Calculated properties

1. pyrite-type CdS2 (space group No. 205), under uniaxial strain of +3% in the [111] direction: HSE06@PBE calculated band gap 2.02 eV
2. Hf1 O4 Sn1 (space group No. 65), under biaxial strain of +1.6% in the (100) plane: GW (G0W0@PBE) calculated band gap 3.46 eV
3. CaCO3 (space group Pnma), -1% biaxial strain in the (010) plane: PBE+D3(BJ) calculated band gap 4.74 eV
4. V1 W3 (space group No. 65), +1% (001) biaxial strain, out-of-plane dimension fixed: GGA-PBEsol calculated band gap 0.00 eV
5. Hf1 N2 Ti1 (space group No. 123), +2% (001) biaxial strain, out-of-plane dimension fixed: LAK calculated band gap 0.00 eV
6. perovskite KZnF3, under uniaxial strain of +2% in the [001] direction: GW (G0W0@PBE) calculated band gap 7.16 eV
7. Mo1 Nb2 P4 Ta1 (space group No. 187), in the W2TaMoP4 lattice: GGA-PBE calculated band gap 0.00 eV
8. Ge4 N4 O1 S1 (space group No. 8), -3% (001) biaxial strain, out-of-plane dimension fixed: HSE06@PBE calculated band gap 4.34 eV
9. As2 Co1 Eu1 Mn1 (space group No. 119), under uniaxial strain of -1.2% in the [110] direction: GGA-PBEsol calculated band gap 0.00 eV
10. Cd1 S6 Zn5 (space group No. 156): PBEsol+U calculated band gap 1.62 eV
11. Ge2 Si1 (space group No. 156), under uniaxial strain of +1.5% in the [11-20] direction: HSE06@PBE calculated band gap 0.82 eV
12. In5N2Sb3 (space group I-4m2), -0.8% biaxial strain in the (001) plane: revPBE+D3(BJ) calculated band gap 0.00 eV
13. Cl2 Ge1 Sb2 Si1 (space group No. 25), in the GeSiBi2Cl2 lattice: PBE+D3(BJ) calculated band gap 0.00 eV
14. Al2 S1 Se1 (space group No. 187), under biaxial strain of +2.25% in the (0001) plane: GW (G0W0@PBE) calculated band gap 2.08 eV
15. MnP-type NiSi, under biaxial strain of -1.2% in the (001) plane: rSCAN calculated band gap 0.00 eV [measured: unstrained NiSi (Pnma): band gap 0 eV (metallic, no gap)]
16. As1 Ga2 P1 (space group No. 156), P3m1 chemical order, 17% hetero-pairs: PBE0@PBE calculated band gap 2.45 eV [measured: As1 Ga2 P1 (alloy, F-43m): band gap 2.0 eV (300 K)]
17. Ge1 Se2 Sn1 (space group No. 166), under uniaxial strain of +0.75% in the [1-100] direction: r2SCAN meta-GGA calculated band gap 0.00 eV
18. Ba2 O6 Sn1 Ti1 (space group No. 123), under uniaxial strain of +3% in the [110] direction: HSE06 hybrid DFT calculated band gap 3.16 eV
19. CdZnS2 (space group R3m): HSE06 hybrid DFT calculated band gap 2.39 eV
20. Al1 B5 N4 P2 (space group No. 8), at 4 GPa: DFT-LDA calculated band gap 0.46 eV
21. 2H-BaMnO3 (space group No. 194), without spin polarization: WC calculated band gap 0.00 eV
22. zinc-blende SnC (space group No. 216): GW (G0W0@PBE) calculated band gap 1.08 eV
23. As1 Nb4 P5 Ta2 (space group No. 44): vdW-DF-cx calculated band gap 0.00 eV
24. β-Y2Si2O7 (space group C2/m): HSE06 hybrid DFT calculated band gap 6.66 eV